Computed values

Ca₃Na₂Sb₄ (P2₁, No. 4); r²SCAN+rVV10; atomic volume 30 Å³ per atom
GeS₄Sr₂ (P2₁, No. 4); r²SCAN+rVV10; net magnetic moment μ 0.0 μB per atom
zinc-blende cobalt(II) oxide (F4̄3m, No. 216); r²SCAN+U; current spin polarization along the optimal direction 0.0 %; maximal altermagnetic spin-splitting energy 0.00 eV; mean altermagnetic spin-splitting energy ⟨ΔE⟩ 0.000 eV
AsCTa₃ (Cmcm, No. 63); DFT-PBE; atomic volume 15 Å³ per atom
Cl₈MnP (I4̄, No. 82); DFT-PBE; maximum magnetic moment on an individual atom 3.32 μ_B; μ0M 0.07 T; energy gain of the FM state over the most stable alternative spin configuration 0.0 meV per magnetic atom
Mn₂NaSbTe (P4/nmm, No. 129); r²SCAN+rVV10; mass per unit volume 4.88 g/cm3; energy relative to competing phases 45 meV atom⁻¹; cohesive energy Ec 3.19 eV per atom
SbSe₂TeTl₃ (P2₁, No. 4); r²SCAN+rVV10; net magnetic moment μ 0.0 μB per atom
SSeTe₃Zr₃ (R3̄m, No. 166); r²SCAN+rVV10; mass per unit volume 6.11 g/cm3; energy relative to competing phases 31 meV atom⁻¹; cohesive energy Ec 5.24 eV per atom; Fermi-level density of states 0.24 per eV per atom
Au₂Na (P6₃/mmc, No. 194); DFT-r2SCAN; mass per unit volume 11.37 g/cm3; energy relative to competing phases 23 meV atom⁻¹; cohesive energy Ec 3.00 eV per atom; Fermi-level density of states 0.24 per eV per atom
FeSbO2F4 (Cc); r²SCAN+U; atomic volume 18 Å³ per atom
Rb2NaCoCl6 (Fm-3m); DFT-PBE; mass per unit volume 2.97 g/cm3; energy relative to competing phases 8 meV atom⁻¹; cohesive energy Ec 3.04 eV per atom
cubic Li3Bi (Fm-3m); r²SCAN+rVV10; atomic volume 19 Å³ per atom
BRu₃Zr (Pm3̄m, No. 221); DFT-r2SCAN; elastic shear modulus 151.4 GPa; Young's modulus E 379 GPa
LaP₃Zn₃ (P6₃/mmc, No. 194); GW (G0W0@r²SCAN); calculated bandgap 0.5 eV [experiment: band gap 0.4 eV (hexagonal ScAl3C3-type, powder, UV-Vis diffuse reflectance)]
GdNi₅ (P6/mmm, No. 191); DFT-r2SCAN; mass per unit volume 9.35 g/cm3; cohesive energy Ec 4.82 eV per atom; Fermi-level density of states 0.71 per eV per atom [experiment: density 9.07 g/cm³ (CaCu5 type, X-ray density from lattice constants)]
BKO₄Si (P6₃, No. 173); G0W0@r²SCAN, before the exciton; calculated QP gap Eg (G₀W₀, no e–h interaction) 8.70 eV
LiZrRhSn (F-43m); DFT-HSE06; calculated bandgap 1.8 eV
Ba₂BiN₂Nb (P2₁/m, No. 11); DFT-HSE06; calculated smallest direct band-gap energy Eg,dir 1.61 eV
rock-salt RbF (Fm-3m); PBE0; net magnetic moment μ 0.0 μB per atom
As₃BiMn₂Sr₂ (Pmmn, No. 59); DFT-r2SCAN; net magnetic moment μ 0.0 μB per atom
In₂PbSe₄Zn (Cmc2₁, No. 36); r²SCAN+rVV10; atomic volume 27 Å³ per atom
K₂SnTe₅ (I4/mcm, No. 140); r²SCAN+rVV10; atomic volume 34 Å³ per atom
GeO₈Th₂Ti (I4̄m2, No. 119); r²SCAN, Reuss's bound at 300 K; BR (300 K, r2SCAN) 160 GPa
Cl₃HgTl (Pnma, No. 62); r²SCAN+rVV10; mass per unit volume 6.34 g/cm3; energy relative to competing phases -15 meV atom⁻¹; cohesive energy Ec 2.43 eV per atom
lanthanum sulfide (La₂S₃) (Cmc2₁, No. 36); r²SCAN+rVV10; heat of formation -2.5 eV per atom [experiment: La2S3 (phase not stated): formation enthalpy -289 kcal/mol (298 K)]
RbMnF4 (P4/mmm); r²SCAN+U; mass per unit volume 3.72 g/cm3
chalcopyrite-type BeP₂Si; diffusion Monte Carlo on cohesion (with LDA's fixed nodes); DMC cohesive energy 4.14 eV per atom
cadmium hydroxide (Cd(OH)₂) (Fdd2, No. 43); DFT-HSE06; calculated smallest direct band-gap energy Eg,dir 4.19 eV
Cd₂PtSr (Cmcm, No. 63); DFT-r2SCAN; bulk elastic modulus 55 GPa
BaS₄Y₂ (Pnma, No. 62); DFT-HSE06; calculated smallest direct band-gap energy Eg,dir 2.68 eV; mass per unit volume 4.10 g/cm3; energy relative to competing phases -64 meV atom⁻¹ [experiment: density 4.03 g/cm³ (CaFe2O4 type, X-ray density)]
L12 Fe₃Ge; DFT-PBE; mass per unit volume 8.29 g/cm3; energy relative to competing phases 5 meV atom⁻¹; cohesive energy Ec 4.71 eV per atom; Fermi-level density of states 0.71 per eV per atom
BiCsP₂S₆ (P2₁, No. 4); DD-r²SCANH with spin-orbit coupling; calculated bandgap 2.9 eV